Computed values

At the vdW-DF-cx level, C₅Pb₆ [C2/m] shows a theoretical energy gap of 0.00 eV.

According to AM05, InGaSb2 [Cm] has a theoretical energy gap of 0.00 eV. Measurements on Ga0.5In0.5Sb (alloy, F-43m) find a band gap of 0.34 eV.

According to PBE+D3(BJ), Se [P3₁21] ((0001) plane strained biaxially by +3%) has a theoretical energy gap of 0.70 eV. Experimentally, unstrained Se (hexagonal, P3121) has a band gap of 1.74 eV (300 K).

According to WC, ZrSiO4 [F-43m] has a theoretical energy gap of 5.14 eV. Experimentally, ZrSiO4 (phase not stated) has a band gap of 6.5 eV (approximate).

According to DFT-PBEsol, B₂Fe₃Pt [Fmm2] (in the Fe₃NiB₂ lattice) has a theoretical energy gap of 0.00 eV.

According to DFT (LDA), ordered GaTe₀.₅Se₀.₅ [R3m] has a theoretical energy gap of 0.24 eV. Experiment gives GaTe0.5Se0.5 (alloy, monoclinic, C2/m) a band gap of 1.8 eV (nanostructure, photoluminescence).

According to AM05, CuInGeSe4 [I-4] (+2% biaxial strain in the (001) plane, other dimensions held) has a theoretical energy gap of 0.70 eV. Experiment gives unstrained CuInGeSe4 (tetragonal) a band gap of 1.3 eV.

According to DFT-PBE, Co₂Ir [P3̄m1] (+2.4% strain along [0001], no Poisson relaxation) (remark: not the ground state) has a theoretical energy gap of 0.00 eV.

According to PBE+D4, AlCl₄Cu [P2/m] (+2.4% strain along [100], no Poisson relaxation) has a theoretical energy gap of 1.45 eV. As measured, unstrained AlCl4Cu (P-42c) has an optical gap of 4.3 eV (powder, diffuse reflectance edge).

At the DFT-PBEsol level, C₅GeSi₄Sn₂ [Pm] (uniaxially strained by -1.2% along [100]) shows a theoretical energy gap of 0.00 eV.

At the vdW-DF-cx level, B₁₂Th [Fm3̄m] (at a pressure of 5 GPa) shows a theoretical energy gap of 0.00 eV.

According to DFT (LDA), KO₃Ta [Pnma] has a theoretical energy gap of 1.69 eV. In the lab, KO3Ta (Pm-3m) shows a band gap of 3.6 eV (n-type).

At the DFT-PBE level, HgO₂Pb [Pmma] shows a theoretical energy gap of 0.00 eV.

According to DFT-HSE06, SrPbSnTiO6 [I-4] (-0.75% biaxial strain in the (100) plane) has a theoretical energy gap of 4.28 eV.

According to HSE06@PBE, Cs₂N₂SZn₃ [P6/mmm] has a theoretical energy gap of 1.01 eV.

At the DFT (LDA) level, ordered Sn₀.₅Ge₀.₅Te [R3̄m] shows a theoretical energy gap of 0.00 eV.

At the DFT-PBEsol level, Ga4AlN5 [I-4] shows a theoretical energy gap of 2.18 eV. In experiments on Al0.2Ga0.8N (alloy, P63mc), the optical gap is 3.88 eV (film, n-type, on sapphire, from transmission cut-off near 320 nm, nominal composition, optical transmission).

At the HSE06@PBE level, a two-dimensional (2D) nanosheet of Bi₂GeTe₄ shows a theoretical energy gap of 0.86 eV.

At the DFT-HSE06 level, Bi₂MgO₆Sn [Cm] (in the MnBi₂SnO₆ lattice) shows a theoretical energy gap of 3.76 eV.

According to DFT-PBEsol, RuPt2NiGe4 [Pm] (-4.5% uniaxial strain along [010], other dimensions held) has a theoretical energy gap of 0.00 eV.

At the DFT-PBEsol level, O₆PPb₂Ta [Amm2] shows a theoretical energy gap of 1.23 eV.

At the DFT-PBE level, CuScTe₂ [P3m1] (uniaxially strained by -2% along [112̄0]) (remark: doubtful: the gap is so narrow that the bands may be crossed or inverted) shows a theoretical energy gap of 0.09 eV.

At the HSEsol level, rock-salt GaN shows a theoretical energy gap of 1.76 eV. Experiment gives GaN (wurtzite, P63mc) a band gap of 3.4 eV (optical).

At the revPBE level, a two-dimensional (2D) nanosheet of S₄SnTi (biaxially strained in plane by -1.5%) shows a theoretical energy gap of 0.00 eV.